DFT results

With DFT (LDA), we obtain for TiNb2N3 in P-6m2 a DOS within ~0.2 eV of E_F of 0.380 states/eV per atom.

Calculations on Au with DFT (LDA) yield a DOS within ~0.2 eV of E_F of 0.273 states/eV per atom, a mean carrier speed at the Fermi energy of 13.85 10⁵ m/s, a polycrystalline shear modulus in the Voigt-Reuss-Hill approximation of 30.10 GPa, an aggregate Young's modulus Y (VRH) of 85.78 GPa, a C11 of 207.8 GPa and a C12 of 182.4 GPa. Measurements on it find a shear modulus of 28.5 GPa (fcc), a Young's modulus of 80 GPa (fcc, 298 K), a C11 of 191 GPa (fcc) and a C12 of 163 GPa (single crystal, 300 K).

With DFT-PBE, we obtain for CHfN₃Ti₃ in P4mm a DOS within ~0.2 eV of E_F of 0.349 states/eV per atom.

With DFT-PBEsol, we obtain for L12 InPt₃ a DOS within ~0.2 eV of E_F of 0.741 states/eV per atom, a mean carrier speed at the Fermi energy of 3.963 10⁵ m/s, a Drude ħω_p (rms average over x, y and z) of 4.936 eV and a ρ_0λ averaged over transport directions of 9.494 10⁻¹⁶ Ω m².

With DFT (LDA), we obtain for Heusler AlHfNi₂ a DOS within ~0.2 eV of E_F of 0.694 states/eV per atom, a mean carrier speed at the Fermi energy of 3.866 10⁵ m/s, a polycrystalline shear modulus in the Voigt-Reuss-Hill approximation of 49.75 GPa, an aggregate Young's modulus Y (VRH) of 137.2 GPa, a C11 of 253.3 GPa and a C12 of 156.4 GPa.

Calculations on NbZrTi2N4 in P4/mmm with DFT-PBEsol yield a DOS within ~0.2 eV of E_F of 0.399 states/eV per atom, a polycrystalline shear modulus in the Voigt-Reuss-Hill approximation of 175.5 GPa, an aggregate Young's modulus Y (VRH) of 438.8 GPa, a C11 of 526.8 GPa, a C12 of 230.4 GPa and a C13 of 128.0 GPa.

Calculations on tin telluride (SnTe) in R-3m (lattice fixed to that of GeTe) with DFT (LDA) (remark: doubtful) yield a DOS within ~0.2 eV of E_F of 0.135 states/eV per atom.

Calculations on AlB2-type B₂Y with r2SCAN+rVV10 yield a DOS within ~0.2 eV of E_F of 0.283 states/eV per atom and a mean carrier speed at the Fermi energy of 6.530 10⁵ m/s.